Simulation summary

As measured, SnS2 (P-3m1) has a formation enthalpy of -36.7 kcal/mol, or -0.53 eV/atom (298 K). With rev-vdW-DF2, we obtain for 2H-SnS2 a formation energy of -0.44 eV/atom.
Calculations on GdAgGe [P-62m] with DFT (r2SCAN) (remark: in its own antiferromagnetic order) yield a magnetic moment of 0.00 μB/atom.
Calculations on MnSiO3 [P21/c] with r²SCAN+U yield a lattice constant a of 9.616 Å, a lattice constant b of 9.234 Å, a lattice constant c of 5.318 Å and a cell angle β of 102.89 degrees.
In the lab, Sr2AlNbO6 (Fm-3m) shows a static permittivity of 31 (ceramic, microwave frequency). With r²SCAN+D3, we obtain for Sr2AlNbO6 [Fm-3m] a static dielectric constant of 24.5.
With RPA, we obtain for Au2HfAl [Fm-3m] (with r2SCAN cell and atomic positions) a formation energy of -0.48 eV/atom.
In the lab, PbCl2 (Pnma) shows a formation enthalpy of -85.9 kcal/mol (single crystal, 298 K, emf). With B3LYP, we obtain for cotunnite (PbCl2) a formation energy of -1.30 eV/atom.
As measured, InPS4 (I-4) has a band gap of 3.44 eV. Calculations on InPS4 [I-4] with HSEsol yield a computed band gap of 3.50 eV.
With DFT (r2SCAN), we obtain for V2GeC [P6_3/mmc] a formation energy of -0.54 eV/atom.
In the lab, B4C (R-3m) shows a band gap of 2.0 eV (icosahedral). Calculations on rhombohedral B4C with r²SCAN+rVV10 yield a computed band gap of 1.78 eV.
In the lab, CdCO3 (R-3c) shows a = 4.912, c = 16.199 Å (otavite). Calculations on otavite (CdCO3) [R-3c] with optB86b-vdW yield a lattice constant a of 4.974 Å and a lattice constant c of 16.186 Å.
With optB88-vdW, we obtain for Ba5(BO3)3F [Pnma] a formation energy of -3.16 eV/atom.
In the lab, LaGaO3 (Pnma) shows a static permittivity of 25 (orthorhombic, at 1 MHz). With r²SCAN+rVV10, we obtain for orthorhombic LaGaO3 a static dielectric constant of 26.0.
With revPBE+D3, we obtain for 211 MAX phase Ti2AlC a magnetic moment of 0.00 μB/atom.
With r²SCAN+D4, we obtain for MgFe2O4 [Imma] (remark: in the model cell's axes, which needn't be the real crystal's) an elastic constant C11 of 304 GPa, an elastic constant C12 of 109 GPa, an elastic constant C13 of 136 GPa, an elastic constant C33 of 273 GPa, an elastic constant C44 of 98.7 GPa and an elastic constant C66 of 63.2 GPa.
With optB86b-vdW, we obtain for Zr2Co [I4/mcm] a magnetic moment of 0.00 μB/atom.
Calculations on scheelite SrWO4 (with r2SCAN cell and atomic positions) with G0W0@PBE yield a computed least direct gap of 6.84 eV.
When Fe2As (P4/nmm) is measured, the bulk modulus is 168.6 GPa (high-pressure synchrotron X-ray diffraction). Calculations on Fe2As [P4/nmm] with DFT-PBEsol yield a bulk modulus of 172 GPa.
With r²SCAN0, we obtain for CuCd(SeO3)2 [P2_1/c] (remark: in its own antiferromagnetic order) a magnetic moment of 0.00 μB/atom.
When NaBr (Fm-3m) is measured, the zone-centre LO phonon is 209 cm⁻¹ (infrared reflectivity oscillator fit). With r²SCAN+D3, we obtain for NaCl-type NaBr a highest phonon at Γ with LO-TO splitting of 215 cm⁻¹ and a LO phonon at Γ of 215 cm⁻¹.
In experiments on Ta5Si3 (I4/mcm), a = 9.88 Å (T1, tetragonal). Calculations on α-Ta5Si3 [I4/mcm] with PBE+D3 yield a lattice constant a of 6.496 Å and a lattice constant c of 11.807 Å.
With HSE06+D3, we obtain for corundum-type Cr2O3 (remark: without LO-TO splitting) a highest zone-center phonon of 718 cm-1.
With rev-vdW-DF2, we obtain for Pt2B [P6_3/mmc] a lattice constant a of 2.928 Å and a lattice constant c of 10.378 Å.
With DFT (LDA), we obtain for TlHgCl3 [Pnma] a formation energy of -0.92 eV/atom.
With revPBE, we obtain for calomel (HgCl) (remark: it relaxed far from the starting structure; the highest of several in any direction) a LO phonon at Γ of 305 cm⁻¹.